We ran r²SCAN+DMFT at 600 K with a fixed double counting on Fe6Si6H (P3, No. 143) (double counting: fixed, bands: r2scan, kelvin: 600) and found that its resistivity's change with a tenth of the assumed scattering rate is 31 % and its paramagnet's electronic thermal conductivity at 600 K by DMFT is 2.5 W/(m K).

We ran r²SCAN on HgInO2 (R-3m, No. 166) and found that its least plasma energy over polarisations is 2.39 eV, its ratio of the second-greatest to the greatest of the three principal plasma energies is 1, its share of sunlight that a flat surface absorbs is 70 %, its transmittance of daylight through a film 10 nm thick is 73 %, its plasmonic quality −ε1/ε2 at 633 nm is 0.00 and its reflectance at 633 nm is 17 %.

When CuInSeS (I212121, No. 24) is calculated with r²SCAN, the formation energy is -0.6 eV/atom.

When YInS2 (R-3m, No. 166) is calculated with DD-r²SCANH with spin-orbit coupling, the excess of the least direct gap over the band gap by DD-r2SCANH is 1.06 eV.

We ran r²SCAN on Fe7Si6 (R-3) (remark: the magnetic order is undecided) and found that its magnetic moment is 0.2 μB/atom.

When Li2AcAlS4 (I-42m, No. 121) is calculated with r²SCAN, the density is 3.91 g/cm³, the energy above competing phases is 1 meV/atom and the cohesive energy is 4.58 eV/atom.

When the (210) surface plane of ZnGa2O4 (zinc gallate) (P4122, No. 91) is calculated with r²SCAN, the surface energy is 1.4 J/m2.

We ran r²SCAN, with independent particles on Re4CN (P-6m2) and found that its film's extinction coefficient k at 365 nm is 2.64 and its film's refractive index n at 365 nm is 4.20.

When the (10-11) surface of WMoC2 (P-6m2) is calculated with r²SCAN, the surface energy is 3.6 J/m2.

When Pb7Sb2F20 (Imm2, No. 44) is calculated with HSE06, the calculated band gap is 5.7 eV.

We ran HSE06 on Y7O6F9 (P2/c, No. 13) and found that its calculated least direct gap is 6.54 eV.

We ran r²SCAN on half-Heusler hafnium nickel tin (F-43m, No. 216) and found that its density is 10.54 g/cm³, its energy above competing phases is -199 meV/atom and its cohesive energy is 5.44 eV/atom. Measurements on HfNiSn (F-43m) find a density of 10.5 g/cm³ (AgAsMg type, powder, X-ray density).

When the (101) surface plane of Tl2GaGe2Si2BO12 (I-4, No. 82) is calculated with r²SCAN (remark: perhaps lowered by a distortion), the surface energy is 1.0 J/m2.

We ran r²SCAN+rVV10 on the (0001) surface of WMoSe2S2 (P-6m2) and found that its surface energy is 0.2 J/m2.

When Hg2Ga4GeSiP8 (Pm, No. 6) is calculated with r²SCAN, the electronic permittivity by r2SCAN is 10.66.

When B2CS (I-42d, No. 122) is calculated with AMSET without the carriers' screening of phonons (r²SCAN's bands fitted to HSE06's, with spin-orbit coupling), the mobility of holes at 600 K by AMSET is 216 cm²/(V s), the peak power factor with holes at 600 K by AMSET is 28.2 μW/(cm K²), the Seebeck coefficient with 10¹⁹ holes per cm³ at 600 K by AMSET is 357 μV/K, the peak figure of merit with holes at 600 K for an assumed lattice is 1.04, the mobility of holes at 600 K by AMSET along the second-best axis is 208 cm²/(V s) and the rate at which polar phonons scatter holes in the pure crystal at 600 K is 11.5 per ps.

When the (11-23) surface plane of Sc3GaO6 (R-3, No. 148) is calculated with r²SCAN, the surface energy is 1.4 J/m2.

When CdCl2 (cadmium chloride) (R-3m, No. 166) is calculated with HSE06+D3, the calculated band gap is 4.9 eV. In the lab, it shows a band gap of 6.4 eV (single crystal, near-normal-incidence reflectance).

When Mg2Ga2(CN2)5 (P-1, No. 2) is calculated with r²SCANh, the formation energy is -0.3 eV/atom.

When HgNiMn2O6 (C2/m, No. 12) is calculated with r²SCAN+DMFT at 600 K with no U on the anions, the photon energy at which an insulator's absorption reaches 5 per μm by DMFT is 2.4 eV, the solar absorptance of a 200 nm film by DMFT is 29 %, the absorption coefficient at 633 nm by DMFT is 3.0 per μm, the reflectance at 633 nm by DMFT is 19 % and the gap of the paramagnet in DMFT's optics is 1.9 eV.

When RuOs (Pmma, No. 51) is calculated with r²SCAN, the calculated band gap is 0.0 eV.

We ran r²SCAN+U on Fe8O9 (P-1, No. 2) and found that its density is 5.47 g/cm³ and its energy above competing phases is 46 meV/atom.

When HgSn2Se3 (R3m, No. 160) is calculated with r²SCAN+rVV10, the volume is 28 Å³/atom.

When LiAlSi2P4 (I-4, No. 82) is calculated with HSE06, the calculated band gap is 1.9 eV.